Calculated properties

GeBi4Te7 in P-3m1, at 4 GPa | HSE06@PBE (remark: doubtful: the step to a band edge, which was taken from another method's bands, may not hold here) | calculated band gap: 0.54 eV [measured: GeBi4Te7 (layered, alternating Bi2Te3 quintuple and GeBi2Te4 septuple layers, PbBi4Te7 type, P-3m1) at ambient pressure: band gap = 0.17 eV (single crystal, 23 K, ARPES)]
SiSSe in P3m1, No. 156 | optB88-vdW | calculated band gap: 0.71 eV